Simulation summary

We ran PBE0 on w-indium nitride ((0001)-plane biaxial strain: +2.4%) (remark: doubtful: the step to a band edge, which was taken from another method's bands, may not hold here) and found that its calculated band gap is 1.2 eV. In the lab, unstrained InN (P63mc) shows a band gap of 0.7 eV (300 K, direct).

When Cr [Im-3m] (at 2 GPa) is calculated with GGA-PBEsol, the calculated band gap is 0.0 eV. As measured, Cr (Im-3m) at ambient pressure has a band gap of 0 eV (a metal, no gap).

When B2 TiRu [Pm-3m] is calculated with GGA-PBEsol, the volume is 14 Å³/atom. In the lab, it shows a volume of 14.47 Å³/atom (diffraction).

When BaGe2 [P-3m1] is calculated with GGA-PBEsol, the elastic constant C13 is 32.53 GPa, the elastic constant C33 is 73.28 GPa, the elastic constant C44 is 44.50 GPa, the Poisson's ratio (Hill average) is 0.242, the longitudinal speed of sound in a polycrystal is 3.934 km/s and the transverse speed of sound in a polycrystal is 2.296 km/s.